Simulation summary

At the r²SCANh level, Cs3La2AuS4 (P21/m) shows a calculated least direct gap of 1.54 eV, a calculated band gap with spin-orbit coupling of 1.52 eV, a density of 4.78 g/cm³ and an energy above competing phases of 26 meV/atom. At the DFT (r2SCAN) level, BeZnP4 (P21/c) shows a formation energy of -0.38 eV per atom. According to DFT (r2SCAN), Zr3Ru2OsB3 (Amm2) has a bulk modulus of 239 GPa. At the r²SCAN+U level, TiO2 (Cmcm) shows a bulk modulus of 137 GPa. Experimentally, TiO2 (rutile, P42/mnm) has a bulk modulus of 224 GPa. According to r²SCAN+rVV10, Mg6Ga2As2Se5 (R-3m) has a volume of 20.5 Å³ per atom. At the DFT (r2SCAN) level, the (105) surface of LaIr2Si2 (I4/mmm) shows a work function of 3.49 eV. According to hybrid DFT (HSE06), half-Heusler HfCoSb has a calculated band gap of 1.48 eV. According to DFT (r2SCAN), Ir2Al9 (P21/c) has a root-mean-square Fermi velocity of 5.25 10⁵ m/s, a plasma frequency along a of 3.68 eV, a plasma frequency along b of 2.42 eV and a plasma frequency along c of 2.89 eV. At the r²SCAN, against HSE06's band edges level, a Te-for-I substitution in Al2PI2Br (I-42d) shows a defect's donor level, below the conduction-band bottom of 2.90 eV, a defect's acceptor level, above the valence-band top of 1.26 eV, a defect's deepest level, from the nearer band edge of 1.26 eV, a peak energy of the acceptor's emission of 1.49 eV and a defect's classical barrier to capture of 1.22 eV. According to DFT (r2SCAN), TiGeF6 (P1) has a formation energy of -3.09 eV per atom. According to HSE06+D3, InSiTe3 (P-31m) has a magnetic moment of 0.00 μB per atom. According to DFT (r2SCAN), V2WCr (Fm-3m) has a density of 10.25 g/cm³, an energy above competing phases of 65 meV/atom, a cohesive energy of 5.18 eV/atom and a states at Fermi level of 0.70 per eV per atom. According to DFT (r2SCAN), AgBi2NbTe2O10(100) (P-1) has an ionization energy of 5.15 eV. At the DFT (r2SCAN) level, Zr2N2Te (C2/c) shows a calculated band gap of 1.05 eV. At the DFT (r2SCAN) level, Pd8Ge(411) (I4/mmm) shows a work function of 4.92 eV. According to DFT (r2SCAN), SrZnO2 (P3121) has a density of 5.06 g/cm³, an energy above competing phases of 27 meV/atom and a cohesive energy of 4.53 eV/atom. At the DD-r²SCANH level, (N2O)(PF5)7 (P3m1) shows a calculated band gap of 12.09 eV. At the DFT (r2SCAN) level, Li4DyAl8 (I4/mmm) shows a volume of 16.4 Å³ per atom. According to DFT (r2SCAN), SrAu5 (P6/mmm) has a mean energy of a set of vacancies of 0.48 eV. According to DFT (r2SCAN), Co2GaB2 (Immm) has a bulk modulus of 195 GPa. According to DFT (r2SCAN), Mn2Co8Ir10B (P-6m2) has a volume of 13.0 Å³ per atom. According to r²SCAN+rVV10, a neutral Zn vacancy in ZnBe3Te4 (P3m1) (Zn-rich) has a formation energy of 1.72 eV. According to DFT (r2SCAN), Sc2ZrTaOs4(111) (P4/mmm) has a work function of 3.95 eV. At the r²SCAN+rVV10 level, Ag2Cu2Te3I2(0001) (P-3m1) shows a work function of 4.69 eV. According to r²SCAN+D4, TaTe2 (C2/m) has a bulk modulus of 44 GPa. At the r²SCAN+U level, NiCrO4 (Cmcm) shows a volume of 11.6 Å³ per atom. Experimentally, it has a volume of 11.51 Å³/atom (diffraction). According to DFT (r2SCAN), Ni6PtSb (Fm-3m) has a volume of 12.3 Å³ per atom. At the DFT (r2SCAN) level, Sr3SnO4(O2) (P21/c) shows a volume of 14.9 Å³ per atom. According to r²SCAN+rVV10, GdSc22AlTe12S24 (Pmm2) has a shear modulus of 33 GPa and a Young's modulus of 83 GPa. According to hybrid DFT (HSE06), CuInGaO4 (P2/m) has a formation energy of -1.47 eV per atom. At the r²SCAN+rVV10 level, 1T-CrS2(0001) shows a surface energy of 0.29 J/m². At the DFT (r2SCAN) level, the (001) surface of SrRu2P2 (I4/mmm) (slab: large) shows an adsorption energy of H by r2SCAN of 0.15 eV, an adsorption energy of CH3 by r2SCAN of 0.88 eV and an adsorption energy of H less that of CH3 by r2SCAN of -0.73 eV.